formula	space group	case	measured	theory	remark	result
CaZn4O5	C2/m	-	-	r²SCAN	-	volume 10.5 Å³/atom
W8NbMo	P-1, No. 2	-	-	r²SCAN	-	energy of formation -0.03 eV/atom
chromatite (CaCrO4)	-	-	volume 13.89 Å³/atom (diffraction)	r²SCAN	-	volume 13.8 Å³/atom
PdCo8	I4/mmm, No. 139	ε_biax = +2% in the (001) plane	-	HSE06	doubtful: it relaxed to a cell whose proportions differ from the given one's by over 8%	volume 12.4 Å³/atom